Computed values

Calculations on the trigonal Te(0001) surface (11.9 Å film) with DFT-r2SCAN yield a computed min. direct gap of 0.586 eV. Experimentally, bulk Te (P3121) has a band gap of 0.34 eV (bulk). Calculations on the (100) surface plane of low cristobalite (SiO2) (5.0 Å film) with DFT-HSE06 yield a computed min. direct gap of 7.567 eV. As measured, bulk SiO2 (P42/mnm) has an optical gap of 8.75 eV (single crystal, 290 K, optical absorption threshold). Calculations on the (010) surface of InGa2Al2As5 (space group Cm) (4.1 Å film) with DFT-r2SCAN yield a computed min. direct gap of 2.123 eV. Calculations on the Cd1 Te1(110) surface (9.4 Å film) with DFT (LDA) yield a computed min. direct gap of 1.374 eV. As measured, Cd1 Te1 (F-43m) has a band gap of 1.4 eV (p-type electrode). With DFT-HSE06, we obtain for a free-standing 2D crystal of α-GeSe (2 layers) a computed min. direct gap of 1.491 eV. Experimentally, GeSe (Pnma) has a smallest direct gap of 1.52 eV (nanostructure, 4 layers, diffuse reflectance). With HSE06@PBE, we obtain for Ta2O5 (space group Pmmn) a computed min. direct gap of 4.679 eV. Experiment gives Ta2O5 (Amm2) a band gap of 4.0 eV (powder, diffuse reflectance). Calculations on the Al1 Ga2 In1 S6(010) surface (space group #8) (7.4 Å film) with HSE06@PBE yield a computed min. direct gap of 1.748 eV. With HSE06@PBE, we obtain for a free-standing 2D crystal of Br1 In1 (space group #63) (2 layers) a computed min. direct gap of 2.165 eV. Experimentally, bulk Br1 In1 (Cmcm) has a smallest direct gap of 2.33 eV (2 K, polarised reflection). With DFT-r2SCAN, we obtain for Si5 Sn1 (space group #44) a computed min. direct gap of 0.781 eV. Calculations on a sheet of WSeTe (space group R3m) (1 layer) with PBE+D3(BJ) yield a computed min. direct gap of 1.486 eV. With PBEsol+D3(BJ), we obtain for a (110)-oriented film of In1 Sb1 (about 9 Å thick, with P for the outermost Sb) a computed min. direct gap of 0.607 eV. Calculations on O4 Si1 Sn1 (space group #113) with LAK yield a computed min. direct gap of 3.200 eV. With DFT-HSE06, we obtain for the (11-20) surface of K2PtSi2 (space group P-3m1) (5.7 Å film) (remark: doubtful: the cells may differ in a second way, such as a distortion that only some of them made, so their differences needn't come from the stated change) a computed min. direct gap of 0.766 eV. Calculations on the B2 N1 P1(11-20) surface (space group #156) (5.8 Å film) with DFT-HSE06 yield a computed min. direct gap of 1.829 eV. Calculations on the (11-20) surface of rhombohedral LaGaO3 (space group R-3c) (8.3 Å film) with DFT-PBEsol yield a computed min. direct gap of 2.792 eV. In the lab, bulk LaGaO3 (orthorhombic perovskite, Pnma) shows a band gap of 4.4 eV. Calculations on Hf1 O4 Zr1 (space group #88) with HSE06@PBE yield a computed min. direct gap of 6.249 eV. Calculations on a free-standing 2D crystal of B1 N1 (space group #187) (2 layers) with LDA (VWN) yield a computed min. direct gap of 4.408 eV. In experiments on B1 N1 (hexagonal (h-B1 N1), P63/mmc), the smallest direct gap is 6.4 eV (film, 300 K, photocurrent spectroscopy). With DFT-PBE, we obtain for zinc-blende HfC (space group F-43m) a computed min. direct gap of 0.265 eV. Calculations on the cubic AlP(110) surface (3.9 Å film) with revPBE+D3(BJ) yield a computed min. direct gap of 2.480 eV. Experimentally, bulk AlP (F-43m) has a smallest direct gap of 3.62 eV (experimental value from Madelung's handbook). Calculations on a free-standing 2D crystal of Ga1 In1 S2 (space group #164) (4 layers) with PBE0@PBE yield a computed min. direct gap of 2.673 eV. With DFT-PBE, we obtain for the Hf1 O4 Ti1(001) surface (space group #14) (5.2 Å film) a computed min. direct gap of 2.925 eV. With HSE06@PBE, we obtain for the (11-20) surface of GaAlN2 (space group R3m) (9.5 Å film) a computed min. direct gap of 3.327 eV. With WC, we obtain for Bi2 Te3 (space group #166) a computed min. direct gap of 0.196 eV. Measurements on it find a smallest direct gap of 0.18 eV. Calculations on the (010) surface of Ge5Si (space group Imm2) (12.0 Å film, hydrogen-capped) with DFT-PBE yield a computed min. direct gap of 0.974 eV. With HSE06@PBE, we obtain for the Ga1 N1(10-10) surface (11.2 Å film) a computed min. direct gap of 2.669 eV. In the lab, bulk Ga1 N1 (wurtzite, P63mc) shows a band gap of 3.4 eV (optical). With HSE06@PBE, we obtain for a free-standing 2D crystal of In2 S1 Se1 (space group #156) (2 layers) a computed min. direct gap of 1.947 eV. With vdW-DF2, we obtain for Ga2 Se1 Te1 (space group #160) a computed min. direct gap of 0.365 eV. Experimentally, GaTe0.5Se0.5 (alloy, monoclinic, C2/m) has a band gap of 1.8 eV (nanostructure, photoluminescence). With HSEsol, we obtain for a free-standing 2D crystal of 1T-SnSSe (2 layers) a computed min. direct gap of 1.867 eV. Calculations on orthorhombic GeS with HSE06@PBE yield a computed min. direct gap of 1.773 eV. Measurements on it find a smallest direct gap of 1.6 eV (single crystal, room-temperature absorption). With HSE06@PBE, we obtain for the fluorite CdF2(111) surface (19.0 Å film) a computed min. direct gap of 5.310 eV. In the lab, bulk CdF2 (Fm-3m) shows a smallest direct gap of 8.7 eV. Calculations on the As2 Ga3 P1(11-20) surface (space group #156) (5.9 Å film) with DFT-PBEsol yield a computed min. direct gap of 0.562 eV. Calculations on a free-standing 2D crystal of I8 Mg1 Pb3 (space group #10) (2 layers) with HSE06@PBE yield a computed min. direct gap of 3.221 eV.